First-principles data

We ran DFT (PBE) on rhombohedral SnCd2GeO6 (space group R3) (-1% biaxial strain in the (0001) plane) and found that its electron band mass is 0.15 m_0.

When orthorhombic AlGa2NP2 (space group Imm2) (at 10 GPa) is calculated with DFT (PBE), the longest P–neighbour distance in the first coordination sphere is 2.281 Å and the (V − V0)/V0 is -8.166 %.

When Fe2MnPtB4 (space group Pm) is calculated with SCAN, the net magnetic moment μ is 0.68 μB/atom.

When cubic Ni4FeYN8 (space group F-43m) is calculated with DFT (PBE), the DOS near EF (about ±0.4 eV) is 0.418 states/eV per atom.

When orthorhombic NiPtSi2 (space group Pmn21) (+0.8% biaxial strain in the (100) plane) is calculated with MACE-MPA-0 (machine-learned potential), the mean atomic volume is 13.9 Å3/atom.

We ran rev-vdW-DF2 on cubic Na4H3F (space group Pm-3m) (+0.5% uniaxial strain along [110]) and found that its total energy per atom referenced to zero strain is 0.060 meV/atom and its axial stress under uniaxial loading (tensile positive) is 0.272 GPa.

When trigonal MoSi4C5 (space group P3m1) (+3% uniaxial strain along [0001], other dimensions held) is calculated with PW91, the calculated band gap Eg is 0.00 eV.

When Cs2SnCdI6 (space group P4/m) is calculated with DFT (PBE), the calculated min. direct gap is 1.499 eV.

When a sheet of BiSbTe3 (+1.5% uniaxial strain in its plane, at right angles to a shortest lattice vector, other dimensions held) is calculated with DFT (PBEsol), the ionisation energy is 5.20 eV.

When MnFeNi2 (space group I-4m2) (+1.2% biaxial strain in the (001) plane) is calculated with DFT (PBEsol) (remark: not the ground state), the DOS near EF (about ±0.2 eV) is 0.948 states/eV per atom, the average Fermi velocity is 2.339 10⁵ m/s, the spin polarization near the Fermi level is -19.39 %, the largest local spin magnetic moment μ_spin is 3.074 μ_B, the total energy per atom referenced to zero strain is 2.074 meV/atom and the mean in-plane stress (negative in compression) is 2.413 GPa.

When tetragonal ordered AlAs0.5Sb0.5 (space group P-4m2) is calculated with DFT (PBE), the second-order elastic constant C13 is 41.42 GPa, the second-order elastic constant C33 is 87.98 GPa, the second-order elastic constant C44 is 42.09 GPa, the VRH Poisson's ratio is 0.255, the hardness (Vickers, empirical estimate) is 5.053 GPa and the aggregate compressional wave velocity VP is 5.115 km/s.

We ran DFT (PBE) on tetragonal BiGaO2Te (space group I4mm) and found that its formation energy from the elements is -0.79 eV atom⁻¹.

When a free-standing 2D crystal of GeBi2S2Te2 (+1.6% uniaxial strain in its plane, at right angles to a shortest lattice vector) is calculated with DFT (r2SCAN) (remark: doubtful), the ionisation energy is 5.78 eV.

We ran DFT (PBE) on tetragonal Ni12Fe4La7 (space group I-42m) and found that its largest local spin magnetic moment μ_spin is 2.270 μ_B.

We ran optB88-vdW on cubic Ru (space group Fm-3m) and found that its second-order elastic constant C44 is 239.2 GPa, its VRH Poisson's ratio is 0.252, its aggregate compressional wave velocity VP is 6.776 km/s, its shear sound speed (polycrystalline) is 3.903 km/s and its Debye temperature ΘD from the average sound velocity is 536.6 K. In experiments on Ru (A3, P63/mmc), the Debye temperature is 580 K. In experiments on Ru (P63/mmc), the longitudinal speed of sound is 6.534 km/s (298 K). In experiments on Ru (hcp, P63/mmc), the Poisson's ratio is 0.25 (298 K, annealed) and the transverse speed of sound is 3740 m/s.

When CdZnTe2 (space group P3m1) (-3% uniaxial strain along [11-20]) is calculated with DFT-LDA, the electron band mass is 0.07 m_0.

When C15 Al2Ca (space group Fd-3m) is calculated with DFT-LDA, the DOS near EF (about ±0.2 eV) is 0.448 states/eV per atom, the GH is 46.20 GPa, the aggregate Young's modulus Y (VRH) is 110.2 GPa, the second-order elastic constant C11 is 120.2 GPa, the second-order elastic constant C12 is 29.34 GPa and the second-order elastic constant C44 is 46.73 GPa. Experiment gives Al2Ca (Fd-3m) a Young's modulus of 85.5 GPa (nanoindentation) and a C11 of 97 GPa.

When orthorhombic Ge2HfTiO6 (space group Pmm2) is calculated with DFT (PBEsol), the calculated band gap Eg is 1.55 eV.

We ran TASK on tetragonal ordered Si0.5Ge2.5N4 (space group I-4) and found that its calculated band gap Eg is 3.47 eV.

We ran DFT (PBE) on tetragonal Au2AgN (space group P4/mmm) (remark: without LO-TO splitting) and found that its maximum zone-center phonon frequency (no LO-TO splitting) is 476 cm^-1.

We ran PET-OMat-S (machine-learned potential) on orthorhombic PdRuGe2 (space group Pmn21) (-1.5% biaxial strain in the (100) plane) and found that its mean atomic volume is 15.5 Å3/atom.

When HfZrSi2O8 (space group I-4m2) is calculated with DFT-LDA, the directional harmonic mean hole mass ⟨1/mh*⟩⁻¹ is 2.232 m_0.

When orthorhombic ordered Zr0.8Ti0.2O2 (space group Immm) is calculated with DFT (r2SCAN) (remark: doubtful), the electron band mass is 2.19 m_0.

We ran DFT (PBE) on tetragonal Al2GaMn2Ge (space group P4mm) (+0.8% biaxial strain in the (001) plane) and found that its mean atomic volume is 15.3 Å3/atom.